Simulation summary

Within MACE-MPA-0 (machine-learned potential), hexagonal Na3Sb (space group P63/mmc) is found to have a volume of 29.3 Å³ per atom. Experimentally, it has a volume of 29.48 Å³/atom (diffraction).
Ge$_{2}$Si (space group #12) was studied in r²SCAN, where its volume equals 21.8 Å³ per atom.
Within GGA-PBE, HfMoP (space group #189) is found to have a volume of 15.8 Å³ per atom.
Si3Ge3N8 (space group C2) was studied in GGA-PBEsol, where its volume equals 10.4 Å³ per atom.
Hf$_{5}$ZrN$_{6}$ (space group #189) was studied in PET-MAD-S 1.6 (machine-learned potential), where its volume equals 11.6 Å³ per atom.
Within GGA-PBEsol, YVSi$_{2}$S$_{2}$ (space group #99) is found to have a volume of 16.2 Å³ per atom.
WSiC$_{2}$ (space group #156) was studied in PET-OMAD-S (machine-learned potential), where its volume equals 11.5 Å³ per atom.
Within MACE-MPA-0 (machine-learned potential), TeS$_{3}$ (space group #229) is found to have a volume of 20.8 Å³ per atom.
Within PET-OMAD-S (machine-learned potential), TlBi$_{2}$ (space group #191) is found to have a volume of 30.4 Å³ per atom.
ordered Sn$_{0.875}$Ge$_{0.125}$ (space group #215) was studied in GGA-PBE, where its volume equals 35.1 Å³ per atom.
ordered Sn$_{0.625}$Si$_{0.375}$ (space group #215) was studied in RPBE, where its volume equals 30.9 Å³ per atom.
NiWO4 (space group P2/c) was studied in GGA-PBEsol, where its volume equals 10.4 Å³ per atom. Measurements on it find a volume of 10.65 Å³/atom (diffraction).